LDA predicts that Cs2TiPCl [P-6m2] has a net magnetic moment of 0.35 μB/atom.
PBE predicts that CoPt2NiSi4 [Pm] (under biaxial strain of +1% in the (001) plane) has a density of states within about 0.2 eV of the Fermi level of 0.271 states/eV per atom, an energy relative to the unstrained cell of 2.499 meV/atom and a mean in-plane stress, positive in tension of 2.940 GPa.
MS2 predicts that NbTiSi4 [Amm2] has a density of states within about 0.2 eV of the Fermi level of 0.394 states/eV per atom.
HSE06 predicts that PbZnTe2 [P3m1] has a calculated band gap of 0.91 eV.
GW (G₀W₀@PBE) gives YScGaN3 [P3m1] a calculated band gap of 1.53 eV.
r2SCAN predicts that TiHfCN [P4/mmm] (+1.6% axial strain in the [001] direction) has a volume of 11.2 Å³/atom.
PBEsol predicts that Mn6ZnGeC2 [P4/mmm] (shear strain of +6.75% between the [100] and [001] directions) has a net magnetic moment of 0.86 μB/atom.
PET-MAD-S 1.6 (machine-learned potential) gives GaAlNSb [P3m1] (remark: doubtful: the cell is unstable against strain in DFT) a bulk modulus of 66 GPa.
PBEsol gives potassium hexafluoroplatinate(IV) [P-3m1] (remark: doubtful) a mean electron effective mass of 3.05 m_e.
PBEsol predicts that AuInO2 [P6_3/mmc] has a volume of 14.7 Å³/atom.
r2SCAN predicts that MoTaN2 [P6_3/mmc] has a density of states within about 0.2 eV of the Fermi level of 0.321 states/eV per atom.
PBEsol gives GaAlSe3 [Cm] a calculated smallest direct gap of 0.946 eV.
PBE predicts that a 2D sheet of CaH2O2 (biaxially strained in plane by -3%) has an energy relative to the unstrained cell of 9.370 meV/atom and a mean in-plane stress, positive in tension of -2.044 N/m.
PBE+D3(BJ) predicts that Hf3ZrS5Se3 [Cm] (under biaxial strain of +1% in the (100) plane) has a mean electron effective mass of 0.54 m_e.
PBEsol predicts that breithauptite (nickel antimonide) [P6_3/mmc] (remark: without LO-TO splitting) has a highest zone-center phonon frequency of 263 cm-1.
PET-OMat-S (machine-learned potential) gives InGaSb2 [C222] a bulk modulus of 48 GPa.
PBEsol predicts that Ga3AlO6 [Cm] (-2% uniaxial strain along [010]) has a longest distance from Al to its first shell of neighbours of 1.810 Å and a mean transverse strain of 0.570 %.
WC predicts that Ge3Si3N8 [R-3m] (under biaxial strain of +1% in the (0001) plane) has a calculated band gap of 1.42 eV.
r2SCAN predicts that mercuric telluride [P6_3/mmc] (remark: doubtful: it includes the strain energy of another functional's geometry) has a formation energy of -0.03 eV/atom. As measured, HgTe (F-43m) has a formation enthalpy of -7.6 kcal/mol (298 K).
PET-OMAD-S (machine-learned potential) predicts that Ta2O5 [Pmmn] (-0.75% uniaxial strain along [010]) (remark: doubtful) has an energy relative to the unstrained cell of 0.609 meV/atom and a uniaxial stress, positive in tension of -1.888 GPa.
PBE predicts that Cd4ZnO5 [I4/mmm] has a calculated band gap of 0.00 eV. As measured, Cd0.8Zn0.2O (alloy, Fm-3m) has an optical gap of 2.52 eV (film, Optical gap).
PET-OMat-S (machine-learned potential) predicts that Cd7ZnSe8 [P3m1] has a volume of 29.1 Å³/atom.
CHGNet 0.3.0 (machine-learned potential) gives LiCl [P63mc] a volume of 21.6 Å³/atom. Experiment gives LiCl (Fm-3m) a volume of 17.00 Å³/atom (diffraction).
r2SCAN gives a 2D sheet of Ga2TeSe (biaxially strained in plane by +0.5%) (remark: doubtful) an ionization energy of 5.88 eV.
PBE predicts that orthorhombic gadolinium scandate (under biaxial strain of -0.5% in the (001) plane) has a volume of 12.7 Å³/atom. As measured, unstrained GdScO3 (Pnma) has a volume of 12.47 Å³/atom (diffraction).
LDA gives ScAlP2 [P3m1] a calculated band gap of 1.51 eV.
PBEsol predicts that In2GaAlO6 [P-6m2] (under biaxial strain of +0.5% in the (0001) plane) has an energy relative to the unstrained cell of 0.580 meV/atom and a mean in-plane stress, positive in tension of 1.437 GPa.
PBEsol gives MgCdZnS3 [P3m1] an elastic Debye temperature of 281.9 K.
PBEsol predicts that Cs2PdI6 [I4/mmm] (under biaxial strain of +0.5% in the (001) plane) (remark: without LO-TO splitting) has a highest zone-center phonon frequency of 210 cm-1.
vdW-DF2 gives YInGa2N4 [Cm] a hole mass (harmonic mean over directions) of 0.605 m_e.
PBE predicts that Pb2HfSnO6 [P4mm] has a volume of 14.4 Å³/atom.
PBE gives purple plague (AuAl2) [Fm-3m] (+1.5% axial strain along [001] at fixed cross-section) a density of states within about 0.2 eV of the Fermi level of 0.310 states/eV per atom, a mean Fermi velocity of 10.84 10⁵ m/s, an energy relative to the unstrained cell of 1.703 meV/atom and a uniaxial stress, positive in tension of 1.984 GPa.